* WTi₃O₈ in Cmmm, #65, neutral missing O atom (site 3 of 3), 24-atom cell, from the pure elements: PW91 energy of formation 5.54 eV
* CdHg₂ZnS₄ in Cm, #8: MACE-MPA-0 (machine-learned potential) (remark: without LO-TO splitting) highest optical phonon frequency at Γ 287 cm^-1
* MoN in P6₃/mmc, #194, (101̄0) slab, 7.4 Å film: r²SCAN DOS near EF (about ±0.2 eV) 0.558 states/eV per atom
* Sc₃C₂F in P3̄m1, #164: B3LYP calculated largest spacing between adjacent energy levels near the Fermi level 1.746 eV, calculated ε(lowest unoccupied) − ε(highest occupied) 1.746 eV
* NbC in F4̄3m, #216: PBE average volume per atom 14.3 Å^3/atom [measured: NbC (Fm-3m): volume 11.16 Å³/atom (diffraction)]
* BaSeS in Cc, #9, (010) slab, 9.9 Å film: PBE valence band maximum below the vacuum level 4.36 eV
* ZrMoN₂ in P6̄m2, #187, (112̄0) slab, 4.4 Å film: PBEsol mean nearest-neighbor separation 2.083 Å, separation of the film's two opposite outermost atomic planes 3.006 Å, min. internuclear distance 2.003 Å
* SiGeO₄ in C222₁, #20, (110) slab, 5.0 Å film: PBEsol (remark: doubtful: the cells may differ in a second way, such as a distortion that only some of them made, so their differences needn't come from the stated change) γ_surf 0.57 J/m²
* Sc₃Y₂N₅ in I4/mmm, #139: PBEsol average volume per atom 12.5 Å^3/atom
* GaSb in P3m1, #156: PBE a 4.380 Å, lattice constant c 7.221 Å
* GaAl5As6 in Cm: PBE mean interatomic distance between aluminum and its 4 nearest neighbouring atoms 2.484 Å
* hexagonal TaSi₂, (0001) slab, 8.7 Å film: r2SCAN+rVV10 work function Φ 4.23 eV [measured: TaSi2 (P6222): work function 4.71 eV (298 K)]
* CoFe in R-3m: MEAM (force field) average volume per atom 11.6 Å^3/atom [measured: CoFe (Pm-3m): volume 11.66 Å³/atom (diffraction)]
* rutile VO2 in P42/mnm, (100) surface, 11.3 Å film: PBE (remark: doubtful: it includes the strain energy of another functional's geometry) γ_surf 0.59 J/m²
* SiGe7 in P-43m: PBEsol (remark: doubtful: the k-mesh, or the interpolation on it, may be too coarse) frequency of the highest optical mode at Γ in the computed cell 381.2 cm^-1
* Ta2VC3 in Immm: vdW-DF2 (remark: doubtful: it includes the strain energy of another functional's geometry) ΔEf -0.54 eV per atom
* Ga₃As₂Sb in P3m1, #156, neutral missing Ga atom (site 2 of 6), 36-atom cell, from the pure elements: PET-OMat-S (machine-learned potential) energy of formation 2.83 eV
* MgAl₂Si₂ in P3̄m1, #164, (112̄0) slab, 6.1 Å film: PBEsol γ_surf 1.03 J/m²
* In₂SeS in P6₃mc, #186, two-dimensional structure, 3 layers: r2SCAN+D3(BJ) mean nearest-neighbor separation 2.582 Å, thickness t measured between outermost atomic centres 21.89 Å, mean interlayer d-spacing 8.333 Å
* TaMoGe₂Si₂, (100)-cut slab, about 8 Å thick (on the ordered crystal's own axes), with C for the outermost Ge: SCAN work function Φ 4.64 eV
* cubic PdSe₂, (010) slab, 6.3 Å film: PET-OMat-S (machine-learned potential) γ_surf 0.18 J/m²
* NbVC in P3m1, #156: r²SCAN ΔEf -0.55 eV per atom
* In₂AlAs₂Sb in Imm2, #44, (010) slab, 8.7 Å film: PBEsol electron affinity (EA) 4.03 eV
* CsInTe₃ in P2₁/c, #14, (010) slab, 13.3 Å film: PBE (remark: doubtful: it includes the strain energy of another functional's geometry) γ_surf 0.06 J/m²
* perovskite NaSbO₃ in Pnma, #62, (100) slab, 8.2 Å film: r²SCAN mean nearest-neighbor separation 1.998 Å, separation of the film's two opposite outermost atomic planes 7.927 Å, min. internuclear distance 1.861 Å
* PdTa₂S₃Se₃, Bi at the Se position (site 1 of 3) in a sheet, 1 in 9: PBEsol (remark: doubtful) work function Φ 5.34 eV
* HfSSe in P3m1, #156, two-dimensional structure, 1 layer: PBE+D3(BJ) energy of cleavage 0.41 J/m²
* B19 WIr, (001) slab, 19.4 Å film: PBE mean nearest-neighbor separation 2.724 Å, separation of the film's two opposite outermost atomic planes 17.52 Å, min. internuclear distance 2.700 Å
* Pd₃Pt₂NiSi₂Ge in Pm, #6: WC (remark: doubtful: it includes the strain energy of another functional's geometry) Pd₃Pt₂NiGe₃–Pd₃Pt₂NiSi₃ mixing energy (Pm endmembers as reference) -14.89 meV/atom
* Mg₂Zn₃S₄Se in Cm, #8, neutral missing Mg atom (next to 4 S), 30-atom cell, from the pure elements: r2SCAN+D4 (remark: doubtful: it includes the strain energy of another functional's geometry) energy of formation 6.38 eV
* PtPdSi₂ in P2₁/m, #11, Ge at the Si position (site 1 of 2), 6.25% Ge: PBEsol DOS near EF (about ±0.4 eV) 0.253 states/eV per atom
* Ca2N in R-3m, (11-20) surface, 8.9 Å film: PBEsol DOS near EF (about ±0.2 eV) 0.357 states/eV per atom